{"formula": "bismuth(III) selenide (Bi2Se3)", "case": "2D sheet, bilayer, 0° twist, Se over deeper-lying Se", "xc": "PBE+D3(BJ)", "cell length a [Å]": 4.128, "mean distance to the closest neighbouring atom [Å]": 2.900, "thickness t measured between outermost atomic centres [Å]": 16.55, "spacing d between monolayer centers in the bilayer [Å]": 9.533}
{"formula": "palladium platinum germanide PdPtGe2", "sg": "No. 14", "case": "(2+2) SL", "xc": "PBE", "atomic volume [Å³ per atom]": 16.7}
{"formula": "lithium silver bismuth antimonide Li4Ag2BiSb", "sg": "No. 115", "case": "(1+1) SL", "xc": "r2SCAN", "E_form [eV atom⁻¹]": -0.46}
{"formula": "ZrSnS2TeSe", "sg": "No. 156", "case": "(1+1) SL", "xc": "PBE+D3(BJ)", "E_form [eV atom⁻¹]": -0.86}
{"formula": "barium lead hafnium oxide BaPbHf2O6", "sg": "No. 123", "xc": "r2SCAN", "remark": "doubtful", "hole eff. mass (directional harmonic avg.) [mₑ]": 1.545}
{"formula": "Ti2FeNiSn2", "sg": "P-4m2", "case": "1 + 1 superlattice", "xc": "LDA", "mean density of states in a window of roughly ±0.4 eV centred on E_F [states/eV per atom]": 0.999, "spin polarisation of the electronic states near the Fermi level [%]": -30.11, "largest atomic spin magnetic moment [μB]": 1.144}
{"formula": "MgInNb6", "sg": "P-4m2", "case": "2 + 2 superlattice", "xc": "PBEsol", "atomic volume [Å³ per atom]": 17.9}
{"formula": "Cd2PCl", "case": "2D sheet", "xc": "HSE06", "calculated bandgap energy [eV]": 0.69}
{"formula": "silver niobium oxide (AgNbO3)", "sg": "No. 167", "experimental value": "AgNbO3 (Pbcm): volume 12.15 Å³/atom (292 K, diffraction)", "xc": "r2SCAN", "atomic volume [Å³ per atom]": 12.1}
{"formula": "InGaPAs", "sg": "Pmm2", "case": "1 + 1 superlattice", "xc": "PET-OMAD-S (machine-learned potential)", "Debye characteristic temperature from elastic data [K]": 290.5}
{"formula": "intermetallic W3Re", "sg": "No. 10", "xc": "PW91", "atomic volume [Å³ per atom]": 15.9}
{"formula": "ordered Al0.5Ga0.5As0.5P0.5", "sg": "No. 25", "case": "(4+4) SL", "xc": "HSE06@PBE", "calculated bandgap energy [eV]": 1.97}